First-principles data

crystal	symmetry	system	functional	result	experiment
SnGeTe2	R3m	temperature: 300	r2SCAN+rVV10	κL along the highest-κ direction at 300 K (r2SCAN, BTE) 1.97 W/m-K; average lattice thermal conductivity κL at 300 K without isotope scattering (Boltzmann transport equation, r2SCAN) 1.82 W/m-K; four-phonon scattering rate of heat-carrying phonons normalized to their total rate at 300 K (Boltzmann equation, r2SCAN functional) 18.0 %; mean free path above which phonons carry half of the heat at 300 K (Boltzmann transport, r²SCAN) 7.3 nm; lattice thermal conductivity κa at 300 K from r2SCAN BTE calculations 1.97 W/m-K; κ_lat,b (300 K, BTE, r2SCAN) 1.97 W/m-K	-
rhombohedral Hf2ZrB4N	R-3m, #166	-	DFT-r2SCAN	atomic volume 10 Å^3/atom	-
rhombohedral ScTe	R-3m, #166	-	r2SCAN+rVV10, from the Fermi surface	average plasma frequency 3.12 eV	-
Pd5Au2O8	P21/c	-	DFT-r2SCAN	net spin moment 0.0 μB/atom	-
monoclinic SrZn2TiTaN5	Cc, #9	-	DFT-HSE06	atomic volume 15 Å^3/atom	-
BaCa2MgCd5AsP5	P3m1	-	DFT-r2SCAN	ratio of the r2SCAN band gap to the average electron effective mass 5.1 eV/mₑ	-
cubic TiCoBi	F-43m, #216	-	DFT-r2SCAN	atomic volume 18 Å^3/atom	-
tetragonal Li8Cr3Si6F6	I4/mmm, #139	-	DFT-r2SCAN	atomic volume 10 Å^3/atom	-
Pt3Te4	R3m	-	r2SCAN+rVV10	heat of formation -0.4 eV atom⁻¹	-
tetragonal Nb2ReB2	P4/mbm, #127	-	DFT-PBEsol	logarithmically averaged phonon energy ħω_log 28.1 meV; clean-limit London penetration depth 51 nm; intrinsic coherence length ξ0 834 nm; λ⟨ω²⟩ 566 meV²	-
Li2Cu9NiGa4S16	I-42m	-	DFT-r2SCAN	maximum magnetic moment on an individual atom 1.16 Bohr magnetons; saturation magnetisation μ_0M_s 0.05 T; modulus of the electron spin polarization P(EF) 10 %; energy gain of the FM state over the most stable alternative spin configuration 6 meV per magnetic atom	-
triclinic HgNiAsO4	P-1, #2	-	r2SCAN+U	shear modulus 29 GPa; tensile modulus 73 GPa	-
rhombohedral Ge2SiAs	R-3, #148	-	r2SCAN+D4	shear modulus 44 GPa; tensile modulus 106 GPa	-
monoclinic AlMoO3	Cm, #8	-	DFT-HSE06	maximum magnetic moment on an individual atom 1.66 Bohr magnetons; saturation magnetisation μ_0M_s 0.00 T; energy gain of the FM state over the most stable alternative spin configuration -202 meV per magnetic atom	-
cubic CsSbO3	Fd-3m, #227	-	DFT-HSE06	calculated minimum vertical gap between the valence and conduction bands 1.81 eV; calculated energy gap including spin-orbit interaction 1.73 eV	-
Ni6Si2B	P-62m	(20-21) surface, no spin	DFT-r2SCAN	E_surf 2.2 J/m^2	-
orthorhombic ordered Ge0.5Si0.5N	Pna21, #33	-	DFT-r2SCAN	atomic volume 14 Å^3/atom	-
triclinic LiLa3Y3Al3Se14	P1, #1	(011) slab	r2SCAN+rVV10	E_surf 0.7 J/m^2	-
trigonal BaGeSi	P3m1, #156	-	Boltzmann equation in r2SCAN	average frequency-normalised phonon linewidth at 300 K (Boltzmann transport, r2SCAN) 10.32 %	-
orthorhombic Ba2Ge	Pnma, #62	-	Boltzmann equation in r2SCAN	fraction of the phonon thermal conductivity carried by interband tunneling at 300 K (r2SCAN BTE) 15.17 %; r2SCAN Boltzmann-transport lattice thermal conductivity anisotropy (highest/lowest direction) at 300 K 1.05; lattice thermal conductivity along the least conductive direction at 300 K (BTE, r2SCAN) 0.80 W/m-K; average frequency-normalised phonon linewidth at 300 K (Boltzmann transport, r2SCAN) 3.29 %; r²SCAN-calculated mean κph at 300 K 0.82 W/m-K	-
orthorhombic Rb2PbO3	Cmc21, #36	-	HSE06+D3	atomic volume 19 Å^3/atom	volume 20.34 Å³/atom (diffraction)
rhombohedral GaSi4C4N	R3m, #160	temperature: 300	Boltzmann equation in PET-MAD, on a structure that the potential relaxed and DFT didn't	MLIP-BTE fraction of phonon thermal conductivity arising from intermode tunneling at 300 K 0.00 %; fraction of the scattering of heat-carrying phonons arising from four-phonon (4ph) processes at 300 K in a Boltzmann transport calculation with a machine learning interatomic potential (MLIP) 2.0 %; Λ at κ_cum/κL = 0.5 (MLP-based phonon BTE, 300 K) 307.4 nm; phonon thermal conductivity along a at 300 K from the BTE with MLIP force constants 199.40 W/m-K; bb component of the lattice thermal conductivity tensor at 300 K (BTE with MLIP force constants) 199.40 W/m-K; MLIP-based BTE lattice thermal conductivity along c at 300 K 76.47 W/m-K	-
Na7LuSeS	P3m1	-	DFT-r2SCAN	crystal density 2.23 g/cc; formation energy with respect to competing phases 49 meV per atom; E_coh 2.49 eV atom⁻¹; density of states at the Fermi level 0.32 per eV per atom	-
cubic MgHf3N4	Pm-3m, #221	wavelength: 633, thickness: 10	DFT-r2SCAN	minimum principal-axis plasma energy ħω_p,min 6.70 eV; median-to-maximum ratio of the plasma frequencies along the three principal axes 1; spectral width of the transparent region above the lowest plasmon frequency 1.01 eV; reflectance at 633 nm 52 %; plasmonic figure of merit −ε′/ε″ at 633 nm 0.92; L* 75	-